Simulation summary

When NaCl-type YAs is calculated with LAK, the average volume per atom is 25.6 Å3/atom. In the lab, it shows a volume of 24.21 Å³/atom (diffraction).
When Ba2AuCu in R3m (-1.2% uniaxial strain along [1-100]) is calculated with PET-OMAD-S (machine-learned potential), the average volume per atom is 37.7 Å3/atom.
We ran DFT-r2SCAN on Ca$_2$MgBiAs in Cmc2$_1$ and found that its average volume per atom is 27.9 Å3/atom.
We ran DFT-r2SCAN on In$_2$AlGaAs$_2$Sb$_2$ in Pm and found that its average volume per atom is 28.6 Å3/atom.
When SrHfO$_3$ in Cmcm (+1.5% biaxial strain parallel to (001)) is calculated with DFT-PBEsol, the average volume per atom is 13.6 Å3/atom.
When TaPt$_3$ in P4/mmm is calculated with PET-MAD-S 1.6 (machine-learned potential), the average volume per atom is 15.8 Å3/atom. Experiment gives TaPt3 (Pmmn) a volume of 15.39 Å³/atom (diffraction).
When ZnN$_2$F$_2$ in C2/m (P = 0.5 GPa) is calculated with vdW-DF2, the average volume per atom is 14.5 Å3/atom.
We ran DFT-r2SCAN on CaIn$_2$TiO$_6$ in R3 and found that its average volume per atom is 12.4 Å3/atom.
When BaMg$_3$ in P6$_3$/mmc is calculated with DFT-PBEsol, the average volume per atom is 32.1 Å3/atom.
We ran DFT (LDA) on Sc$_4$IrAg$_3$ in P4/mmm and found that its average volume per atom is 17.9 Å3/atom.
When ZnPd$_2$Cu in Fm$\bar{3}$m (+1.6% biaxial strain parallel to (110)) is calculated with HSE03, the average volume per atom is 14.1 Å3/atom.
When SrAg$_5$ in F$\bar{4}$3m (P = 1 GPa) is calculated with PET-OMat-S (machine-learned potential), the average volume per atom is 21.1 Å3/atom. Experiment gives SrAg5 (P6/mmm) at ambient pressure a volume of 21.29 Å³/atom (diffraction).
We ran TM on HfNi$_2$Si$_2$ in I4/mmm and found that its average volume per atom is 13.2 Å3/atom.
When BaCrNiAs$_2$ in I$\bar{4}$m2 is calculated with SevenNet-l3i5 (machine-learned potential), the average volume per atom is 21.1 Å3/atom.
We ran DFT (LDA) on TeAsCl in P3m1 and found that its average volume per atom is 25.2 Å3/atom.
When Zn$_4$SeTe$_3$ in P4/mmm is calculated with DFT-HSE06, the average volume per atom is 22.6 Å3/atom.